PET-OMat-S (machine-learned potential) predicts that monoclinic Cu4SnSiS6 (Cm) has a lowest optical phonon at the zone centre (negative if imaginary) of 56.29 cm⁻¹.
GW (G₀W₀@r2SCAN) gives orthorhombic KAuS (Cmcm) a computed band gap of 3.31 eV.
As measured, unstrained CdS (P63mc) has a band gap of 2.42 eV. RS-DDH predicts that wurtzite cadmium sulphide (P6_3mc) (+2% uniaxial strain along [11-20]) has a computed band gap of 2.24 eV.
r2SCAN meta-GGA gives rhombohedral LuAP (R32) a formation energy of -3.41 eV per atom.
DFT (PBEsol) predicts that cubic Sr6SnSiNF (F-43m) (remark: without LO-TO splitting) has a highest zone-center phonon frequency of 393 cm⁻¹.
r2SCAN meta-GGA predicts that triclinic MnPSe4 (P-1) has a computed band gap of 0.00 eV.
DFT (PBEsol) predicts that rhombohedral CdIn2SnO6 (R-3) has a mean electron effective mass of 0.17 electron masses.
r2SCAN meta-GGA gives Pd2CdCu3 (P4/mmm) a density of states within about 0.2 eV of the Fermi level of 0.276 states/eV per atom, a Drude plasma energy (mean over directions) of 6.340 eV, a Drude plasma energy (in the basal plane) of 6.592 eV, a Drude plasma energy (along c) of 5.805 eV, a resistivity times mean free path, ρλ (mean over directions) of 10.88 10⁻¹⁶ Ω m² and a resistivity times mean free path, ρλ (in the basal plane) of 9.940 10⁻¹⁶ Ω m².
PET-OMat-S (machine-learned potential) predicts that hexagonal NbV3Au3 (P6mm) (remark: not the ground state) has a formation energy of 0.23 eV per atom.
HSE06 hybrid DFT predicts that MgHg4S5 (R3m) has a computed band gap of 0.79 eV.
HSE06 hybrid DFT gives cubic Lu4NO3 (Pm-3m) a bulk modulus of 166 GPa.
r2SCAN meta-GGA predicts that monoclinic Ag6AsPS8 (Pm) (remark: without LO-TO splitting) has a highest zone-center phonon frequency of 514 cm⁻¹.
r2SCAN meta-GGA gives Mg2La2Cu2Si3Ge (C2) a volume of 19.3 Å³ per atom.
HSE06 hybrid DFT gives tetragonal CrLi8 (I4/mmm) a formation energy of 0.06 eV per atom.
DFT (PBEsol) gives MgZn2PBr3 (Pm) (on the lattice of CdZn2PBr3) a lowest optical phonon at the zone centre (negative if imaginary) of 41.41 cm⁻¹, a mean electronic relative permittivity of 4.672 and a long-wavelength refractive index (mean over directions) of 2.162.
r2SCAN meta-GGA gives orthorhombic Ga5As4P (Imm2) a mean electron effective mass of 0.07 electron masses.
HSE06 hybrid DFT predicts that orthorhombic Cu2InGaO4 (Pnnm) has a computed band gap of 2.02 eV.
PET-OMAD-S (machine-learned potential) gives tetragonal MgIr2Ga (P4/mmm) (+1.5% biaxial strain in the (100) plane, other dimensions held) a lowest optical phonon at the zone centre (negative if imaginary) of 78.61 cm⁻¹.
DFT (PBEsol) gives rhombohedral Al7P4As3 (R3m) a computed band gap of 1.24 eV.
vdW-DF-C09 predicts that hexagonal ScAg2Zn3 (P6/mmm) (on the lattice of ScPd2Zn3) has a computed band gap of 0.00 eV.
r2SCAN meta-GGA gives trigonal BaTeWO6 (P3) a volume of 16.3 Å³ per atom.
optB88-vdW gives NbSiP (P4/nmm) a volume of 15.5 Å³ per atom.
MVS gives monoclinic CsPdBr3 (C2/m) (+4.5% biaxial strain in the (100) plane) a computed band gap of 1.36 eV.
HSE06 hybrid DFT gives trigonal Al4PAsSb2 (P3m1) a computed smallest direct gap of 0.995 eV.